Calculated properties

Within HSE, CuGaAsCl (I2$_{1}$2$_{1}$2$_{1}$) (ε$_{biax}$ = -1.6% in the (100) plane) is found to have a computed minimum direct band gap of 1.456 eV. Nb$_{2}$CuAl (Pmmm) (ε$_{biax}$ = -0.5% in the (001) plane) was studied in LDA (remark: doubtful), where its avg. Fermi velocity v$_{F}$ equals 3.541 10⁵ m/s. Within GW (G0W0 from PBE), B1 AlN is found to have a computed minimum direct band gap of 7.127 eV. Experiment gives AlN (F-43m) a smallest direct gap of 5.93 eV (film, spectroscopic ellipsometry). Within GGA-PBEsol, La$_{2}$BiAlO$_{6}$ (P4/mmm) is found to have a computed bandgap energy of 0.00 eV. ScOs$_{2}$ (P6$_{3}$/mmc) was studied in GGA-PBE, where its near-Fermi-level density of states (DOS, window half-width ≈ 0.4 eV) equals 0.924 states/eV per atom. Hg$_{3}$Sb$_{2}$P$_{4}$ (P-43m) was studied in MACE-MPA-0 (machine-learned potential), where its longitudinal sound velocity v$_{l}$ (polycrystalline) equals 2.954 km s⁻¹, its transverse wave speed c$_{T}$ in a polycrystalline solid equals 1.166 km s⁻¹ and its θ$_{D}$ from elastic constants equals 131.8 K. CuPt-ordered InGaSb2 (R3m) was studied in PET-OMat-S (machine-learned potential), where its cell volume per atom equals 33.3 Å3/atom. ZrVN$_{2}$ (Pmmn) (in the ZrTiN$_{2}$ lattice) was studied in GGA-PBE, where its mean distance to the closest neighbouring atom equals 2.174 angstrom and its V-site bond length averaged over the 6 nearest neighbours equals 2.155 angstrom. Within LDA, ZrCo$_{6}$Ge$_{6}$ (P6/mmm) (ε$_{biax}$ = +3% in the (0001) plane) is found to have a near-Fermi-level density of states (DOS, window half-width ≈ 0.4 eV) of 0.762 states/eV per atom, an energy difference ΔE with respect to the unstrained lattice of 24.14 meV atom⁻¹ and a half-trace of the in-plane stress tensor (compression negative) of 9.560 GPa. Within MACE-MPA-0+D3(BJ) (machine-learned potential), alpha-quartz GeO2 (P3221) is found to have a structural energy difference relative to the Pbcn form of 30.42 meV atom⁻¹. Within r²SCAN, TeSe3 (Fmmm) is found to have a volumetric mass density of 5.998 g/cm3, a mean distance to the closest neighbouring atom of 2.815 angstrom, a lattice constant a of 5.638 angstrom, a cell length b of 11.49 angstrom and a length of lattice vector c of 12.47 angstrom. PbSi5 (P2/m) was studied in GGA-PBEsol, where its near-Fermi-level density of states (DOS, window half-width ≈ 0.4 eV) equals 0.103 states/eV per atom. Ag$_{2}$TaSbO$_{6}$ (R-3) (+5.4% [1-100]/[0001] shear strain) was studied in LAK (remark: doubtful), where its electron effective mass m* equals 0.45 mₑ. Ge$_{2}$Si (Cmcm) was studied in HSE, where its computed bandgap energy equals 0.68 eV. MgCd$_{2}$S$_{2}$Se (P3m1) was studied in HSE06@PBE, where its computed minimum direct band gap equals 1.988 eV. Cu$_{2}$MgHfSe$_{4}$ (P-3m1) was studied in MACE-MPA-0 (machine-learned potential), where its cell volume per atom equals 24.6 Å3/atom.